DFT results

Formula	Symmetry	System	Functional	Remark	Result	experiment
In3ScO6	R3	-	DFT (LDA)	doubtful: it includes the strain energy of another functional's geometry	ΔH<sub>f</sub> -2.39 eV atom⁻¹	-
thallous chloride	Cmcm, #63	Te<sub>Cl</sub> defect, 1/12 substitution	DFT (LDA)	-	net magnetic moment of the simulation cell (spin only) 1 μB; highest spin moment of any atom 0.572 μB	-
CoPtNiAl<sub>3</sub>	C2/m, #12	Pd<sub>Pt</sub> defect, 1/4 substitution	DFT-r2SCAN	doubtful	net magnetic moment of the simulation cell (spin only) 6.524 μB	-
SrAlGe	P-6m2	-	DFT-r2SCAN	-	D(E) averaged from about 0.4 eV below to about 0.4 eV above E<sub>F</sub> 0.379 states/eV per atom	-
Na<sub>2</sub>MnCl<sub>4</sub>(010) slab	Pbam, #55	slab thickness = 5.9 Å	DFT-PBEsol	-	surface formation energy 0.26 J m-2	-
GeSiO<sub>4</sub>(001) slab	C2, #5	slab thickness = 19.0 Å	RPBE	-	CBM depth below vacuum 4.41 eV	-
ScYN2	P4/mmm	(110) surface, 11.7 Å film	vdW-DF-C09	doubtful: it includes the strain energy of another functional's geometry	surface formation energy 1.33 J m-2	-
SnSiTe	-	free-standing 2D crystal	DFT-r2SCAN	-	E<sub>vac</sub> − E<sub>F</sub> 4.85 eV	-
YSc<sub>2</sub>N<sub>3</sub>	Pmmm, #47	C<sub>N</sub> defect (site 2 of 4), 1/12 substitution	DFT-HSE06	-	computed HOMO-LUMO gap 0.000 eV	-
Bi2BrI5	Cm	neutral Br interstitial, 24-atom cell	PBE+D3(BJ)	-	max. displacement of host atoms 1.549 Å	-
ScInGa2O6	P-3m1	(10-10) surface, 5.7 Å film	DFT-PBEsol	-	surface formation energy 0.88 J m-2	-
HfTi2	P-6m2	(11-20) surface, 4.7 Å film	PW91	doubtful: it includes the strain energy of another functional's geometry	surface formation energy 1.87 J m-2	-
MgCd<sub>3</sub>Zn<sub>2</sub>O<sub>6</sub>	P3m1, #156	Cu<sub>Zn</sub> defect (site 2 of 2), doped with 16.7% copper	DFT-PBEsol	-	net magnetic moment of the simulation cell (spin only) 1.081 μB; highest spin moment of any atom 0.602 μB	-
Zr<sub>2</sub>CN	P4/mmm, #123	neutral V<sub>N</sub> defect, relative to the pure elements, supercell of 32 atoms	DFT-r2SCAN	-	E<sub>form</sub> 3.87 eV	-
SnSi<sub>2</sub>Ge<sub>3</sub>(11-20) slab	P3m1, #156	H-terminated 6.1 Å slab	DFT-PBEsol	-	CBM depth below vacuum 3.28 eV	-
CaF2	Fm-3m	neutral F interstitial, 24-atom cell	DFT-PBE	-	net magnetic moment of the simulation cell (spin only) 1 μB; highest spin moment of any atom 0.447 μB	-
Zr4NbN5	C2/m	-	LAK	doubtful: it includes the strain energy of another functional's geometry	ΔH<sub>f</sub> -1.68 eV atom⁻¹	-
SiGe(010) slab	Pmm2, #25	H-terminated 5.9 Å slab	DFT-PBE	-	CBM depth below vacuum 3.20 eV	-
PtNiGeSi(100) slab	Pmn2<sub>1</sub>, #31	slab thickness = 5.3 Å	DFT-PBEsol	-	electronic DOS g(E<sub>F</sub>) 0.493 states/eV per atom	-
AuAlSe<sub>2</sub>	Pmn2<sub>1</sub>, #31	free-standing 2D crystal, 1-layer	PBE+D3	doubtful: it includes the strain energy of another functional's geometry	ΔH<sub>f</sub> -0.29 eV atom⁻¹	-
bismuth(III) telluride	R-3m, #166	-	MACE-MPA-0+D3(BJ) (machine-learned potential)	-	mean atomic volume 33.9 Å^3/atom	volume 33.87 Å³/atom (diffraction)
YAlF6	P4/mmm	-	HSE06@PBE	-	computed electronic band gap 8.70 eV	-
HfCu(110) slab	Pm-3m, #221	slab thickness = 11.3 Å	DFT-PBEsol	-	average nearest-neighbor distance 2.685 Å; geometric slab thickness excluding atomic radii 9.021 Å; shortest interatomic distance 2.659 Å	-
SnPtS<sub>2</sub>Se<sub>2</sub>	P-3m1, #164	neutral S<sub>i</sub> defect, cell size N<sub>atoms</sub> = 24	DFT (LDA)	-	D(E) averaged from about 0.4 eV below to about 0.4 eV above E<sub>F</sub> 0.151 states/eV per atom	-
Mg<sub>2</sub>SnS<sub>3</sub>(010) slab	Immm, #71	slab thickness = 13.7 Å	DFT-PBEsol	-	ionization energy 4.35 eV	-
LiAgCl<sub>2</sub>	Pmmn, #59	-	PET-MAD-S 1.6 (machine-learned potential)	-	ΔH<sub>f</sub> -1.35 eV atom⁻¹	-
chalcopyrite MgSnAs<sub>2</sub>	-	-	DFT-PBEsol	-	lattice parameter along the a axis 6.087 Å; cell length c 11.90 Å	-
NaLiGa<sub>8</sub>(010) slab	C2/m, #12	slab thickness = 6.3 Å	PET-OMat-S (machine-learned potential)	-	surface formation energy 0.50 J m-2	-
indium monosulfide	-	Ge<sub>In</sub> defect in a sheet, doped with 12.5% germanium	DFT-PBEsol	-	computed largest gap near E<sub>F</sub> 1.169 eV; computed HOMO-LUMO gap 0.000 eV	-
YTeF	P4/nmm, #129	-	DFT-PBE	-	lattice parameter along the a axis 4.053 Å; cell length c 7.581 Å; density 6.282 g/cm³; average nearest-neighbor distance 2.716 Å; shortest interatomic distance 2.514 Å	-
In<sub>2</sub>NP(11-20) slab	P3m1, #156	slab thickness = 5.7 Å	DFT-PBEsol	-	surface formation energy 0.65 J m-2	-
Ba2SrPbSn4O12	I4/mmm	-	DFT-PBE	-	mean atomic volume 14.2 Å^3/atom	-